## Sn₂MgSrO₆ [#146]
DFT-r2SCAN results
volume: 13 Å³ per atom

## ordered ZrGa₀.₇₅Al₀.₂₅ [#25]
optB86b-vdW results
remark: doubtful: it includes the strain energy of another functional's geometry
formation energy: -0.6 eV per atom

## Ba6CdAu [I4/mmm]
WC results
calculated band gap: 0.0 eV

## chalcopyrite AlCuSe₂, -0.5% uniaxial strain along [001]
DFT-HSE06 results
calculated band gap: 2.3 eV
experimental value: unstrained AlCuSe2 (I-42d): band gap 2.6 eV

## WTi2S2Se4 [P3m1], -3% biaxial strain in the (0001) plane
rev-vdW-DF2 results
energy relative to the unstrained cell: 23.04 meV/atom
mean in-plane stress, positive in tension: -6.007 GPa

## HfSe₂ [#166]
HSE12s results
calculated band gap: 1.0 eV
experimental value: HfSe2 (P-3m1): band gap 1.24 eV (300 K, transmittance and thermoreflectance)

## CuCs₅O₂Te [#123]
SevenNet-0 (machine-learned potential) results
formation energy: -1.1 eV per atom

## Sn2Ge13Si [P3m1]
DFT-PBEsol results
volume: 24 Å³ per atom

## ordered PbZn₃Se₂Te₁.₅S₀.₅ [#42]
DFT-r2SCAN results
remark: doubtful
hole mass (harmonic mean over directions): 0.911 m_e

## ordered Hf₀.₅Ti₂.₅C₂ [#156], at 12 GPa
DFT-r2SCAN results
volume: 12 Å³ per atom

## YMnFeGe2 [I-4m2]
DFT-PBEsol results
volume: 16 Å³ per atom

## MnLiCs₂Cl₆ [#225]
TPSS results
formation energy: -1.6 eV per atom

## IrY₃ [#63], at 6 GPa
DFT (LDA) results
density of states within about 0.2 eV of the Fermi level: 1.087 states/eV per atom

## AcCsSe₂ [#194]
HSEsol results
calculated band gap: 3.2 eV

## Zr₆CO₂ [#162]
DFT-r2SCAN results
bulk modulus: 166 GPa

## C₃₄H₄₂N₆NiS₄ [#2]
rev-vdW-DF2 results
volume: 10 Å³ per atom
experimental value: volume 10.96 Å³/atom (296 K, diffraction)

## In₅FeZr₆ [#71]
PET-OMat-S (machine-learned potential) results
lowest optical phonon at the zone centre (negative if imaginary): 52.47 cm⁻¹

## SnZr₃TaO₁₀ [#160]
DFT-r2SCAN results
density: 7.275 g/cm³
mean distance to the nearest neighbour: 2.145 Å
lattice constant a: 3.591 Å
lattice constant c: 44.96 Å
mean distance from the Ta site to its 8 nearest neighbours: 2.121 Å

## Mn₂YC₂ [#139], spins alternating (100) planes
DFT-PBEsol results
net magnetic moment: 0.0 μB per atom

## In₂ZnGeO₆ [#146]
MACE-MPA-0+D3(BJ) (machine-learned potential) results
remark: without LO-TO splitting
highest zone-center phonon frequency: 618 cm⁻¹

## RbCoO2 [P63/mmc]
DFT-r2SCAN results
mean electron effective mass: 1.50 electron masses

## AgPd₂Eu₂ [#15]
HSE12 results
net magnetic moment: 2.9 μB per atom

## orthorhombic ZrCaO₃
CAM-B3LYP results
calculated smallest direct gap: 8.869 eV
median energy of the optical transitions: 13.67 eV

## InBP2 [P3m1]
DFT-r2SCAN results
volume: 18 Å³ per atom